Computed values

tetragonal Na₃(BF₄)F₂ (I4̄, no. 82) | r²SCAN+rVV10 | V/N 11.9 A^3/atom
monoclinic SrAlNbO₅ (C2/c, no. 15) | DFT (r2SCAN) | V/N 13.3 A^3/atom
orthorhombic InBr (Cmcm, no. 63) | vdW-DF-cx | V/N 30.8 A^3/atom; vs experiment: volume 32.67 Å³/atom (diffraction)
In3AsSe3 (R3m) | r²SCAN+rVV10 | V/N 28.5 A^3/atom
orthorhombic GdMnNiB₆ (Imm2, no. 44) | DFT (r2SCAN) | V/N 9.1 A^3/atom
Au2S (Pn-3m) | r²SCAN+rVV10 | V/N 24.1 A^3/atom; vs experiment: volume 21.09 Å³/atom (diffraction)
Sr2PdCuH6 (Fm-3m) | DFT (r2SCAN) | V/N 10.8 A^3/atom
α-NaOH (Cmcm) | rev-vdW-DF2 | V/N 10.8 A^3/atom; vs experiment: NaOH (P21/m): volume 10.98 Å³/atom (diffraction)
monoclinic BaSr₃Ti₄O₁₂ (Cm, no. 8) | DFT (r2SCAN) | V/N 12.2 A^3/atom
orthorhombic CaCl2 (Pnnm) | hybrid DFT (HSE06) | V/N 28.8 A^3/atom; vs experiment: volume 28.09 Å³/atom (diffraction)
rhombohedral CrO(OH) (R3m, no. 160) | HSE06+D3 | V/N 8.5 A^3/atom; vs experiment: volume 8.56 Å³/atom (300 K, diffraction)
tetragonal CaRhBeSi₂ (P4/nmm, no. 129) | DFT (PBE) | V/N 16.2 A^3/atom
cubic MnPd₂Cu (Fm3̄m, no. 225) | DFT (r2SCAN) | V/N 14.0 A^3/atom
orthorhombic CaLa₂Bi₃ (Immm, no. 71) | r²SCAN+rVV10 | V/N 35.7 A^3/atom
NbSe2I2 (P-1) | r²SCAN+rVV10 | V/N 30.3 A^3/atom
orthorhombic TaReP (Pnma, no. 62) | DFT (PBEsol) | V/N 14.3 A^3/atom